DFT results

According to GGA-PBEsol, Ba4SrAu2S7O in Cm, monoclinic ((100) biaxial strain, ε = +1.5%) has an energy relative to the unstrained cell of 1.766 meV/atom and a mean in-plane stress, positive in tension of 0.715 GPa.

At the PET-OMat-S (machine-learned potential) level, InAl2N3 in P3m1 shows a volume of 12.3 Å³ per atom.

According to LDA, Mg4Au2In in R-3m, rhombohedral (remark: doubtful: it includes the strain energy of another functional's geometry) has a formation energy of -0.40 eV per atom.

At the PET-OMat-S (machine-learned potential) level, TaVSiC3 in P3m1, trigonal shows a bulk modulus of 195 GPa.

According to HSE12s, TiInSn in Cmcm, orthorhombic (remark: doubtful: the k-mesh, or the interpolation on it, may be too coarse) has a density of states within about 0.2 eV of the Fermi level of 0.352 states/eV per atom.

According to HSE06, diamond cubic Sn (under uniaxial strain of +0.8% in the [001] direction) has a calculated band gap of 0.00 eV. Experiment gives unstrained Sn (α, Fd-3m) a band gap of 0.0 eV (0 K).

According to GGA-PBEsol, Li2InAlSe4 in I-42m, tetragonal has a formation energy of -0.94 eV per atom.

According to PET-OMAD-S+D3(BJ) (machine-learned potential), RbKSe in P42/mmc, tetragonal has a volume of 37.2 Å³ per atom.

At the SCAN level, rock-salt TaC in Fm-3m shows a density of states within about 0.2 eV of the Fermi level of 0.300 states/eV per atom and a mean Fermi velocity of 9.956 10⁵ m/s.

At the GGA-PBEsol level, CaPtSi in P4/nmm, tetragonal shows a volume of 19.9 Å³ per atom.

According to PET-OMat-S (machine-learned potential), In7AlN4P4 in P3m1, trigonal has a volume of 20.2 Å³ per atom.

At the Tersoff (force field) level, Ge shows a volume of 22.6 Å³ per atom. Measurements on it find a volume of 22.64 Å³/atom (298 K, diffraction).

At the GGA-PBEsol level, SrCaW2O8 in I-4 shows a transverse speed of sound in a polycrystal of 2.264 km/s and an elastic Debye temperature of 315.9 K.

According to HSE06, MgCdHg2S4 in I-42m has a lowest optical phonon at the zone centre (negative if imaginary) of 32.45 cm⁻¹.

At the r²SCAN level, alpha-FeSi2 ((001) biaxial strain, ε = -1.6%) (remark: without LO-TO splitting) shows a highest zone-center phonon of 559 cm⁻¹.

According to r²SCAN, Cs2TaOBr5 in I4mm, tetragonal has a density of 4.557 g/cm³, a mean distance to the nearest neighbour of 2.675 Å, a lattice constant a of 7.483 Å, a lattice constant c of 11.22 Å and a mean distance from Br to its nearest neighbour of 2.624 Å.

At the LAK level, InGa5P6 in P31m (remark: doubtful: it includes the strain energy of another functional's geometry) shows a formation energy of -0.53 eV per atom.

According to GGA-PBEsol, Al2Se2Te in I41md, tetragonal has a formation energy of -0.69 eV per atom.

According to GGA-PBEsol, BaCu2InSn in I-4m2, tetragonal has a resistivity times mean free path, ρλ (in the basal plane) of 10.59 10⁻¹⁶ Ω m², a resistivity times mean free path, ρλ (along c) of 23.59 10⁻¹⁶ Ω m², a Poisson's ratio (Hill average) of 0.287, a longitudinal speed of sound in a polycrystal of 3.693 km/s, a transverse speed of sound in a polycrystal of 2.020 km/s and an elastic Debye temperature of 236.6 K.

According to LDA, rock salt ScSe in Fm-3m, cubic ((110) biaxial strain, ε = -0.75%) has a lowest optical phonon at the zone centre (negative if imaginary) of 258.7 cm⁻¹.

According to BEEF-vdW, BaBiAsO6 in P312, trigonal has a volume of 16.2 Å³ per atom.

According to PET-OMat-S (machine-learned potential), Cd3Zn2S3Se2 in R3m, rhombohedral has a formation energy of -0.68 eV per atom.

At the PBEsol+D3(BJ) level, ordered In0.6Al0.4P in I-4m2, tetragonal shows a volume of 22.7 Å³ per atom.

At the WC level, Be2Cd2S3Se in P3m1, trigonal shows a volume of 19.8 Å³ per atom.

According to HLE16, Au3TaSSe3 in R3m, rhombohedral has a hole mass (harmonic mean over directions) of 0.723 m_e.

According to r²SCAN, In3Ga2AlP6 in P3m1 has a lowest optical phonon at the zone centre (negative if imaginary) of 40.28 cm⁻¹, a mean lattice thermal conductivity at 300 K of 30.20 W/(m K), a lattice thermal conductivity across the c axis at 300 K of 35.46 W/(m K) and a mean lattice thermal conductivity at 300 K with a single isotope of each element of 30.59 W/(m K).

According to GAM, Y2LiSn in P4/mmm (remark: doubtful: it relaxed to a cell whose proportions differ from the given one's by over 8%) has a volume of 26.1 Å³ per atom.

According to r2SCAN+D3(BJ), 3R-MoS2 in R3m (+2% uniaxial strain along [0001]) has a lattice constant a of 3.169 Å, a lattice constant c of 18.77 Å, a density of 4.886 g/cm³, a mean distance to the nearest neighbour of 2.401 Å, a shortest distance from Mo to its first shell of neighbours of 2.401 Å and a longest distance from Mo to its first shell of neighbours of 2.402 Å. In the lab, unstrained MoS2 (3R, R3m) shows a = 3.16, c = 18.33 Å and a density of 5.0098 g/cm³ (single crystal).

According to r²SCAN, ordered GaP0.25Sb0.75 in Amm2, orthorhombic (remark: without LO-TO splitting) has a highest zone-center phonon of 315 cm⁻¹.

At the PBEsol+SOC level, ScSbNi2O6 in R3, rhombohedral ((11-20) biaxial strain, ε = -1.5%) (remark: not the ground state) shows a magnetic moment of 0.40 μB per atom.

At the PET-MAD-S 1.6 (machine-learned potential) level, Li3MgSc4Pt4 in P-1, triclinic shows a formation energy of -0.93 eV per atom.

At the HSE06 level, CoCN2 in R-3m, rhombohedral (remark: doubtful: a missing or small moment may come from starting with too little spin, or none) shows a density of states within about 0.4 eV of the Fermi level of 0.332 states/eV per atom.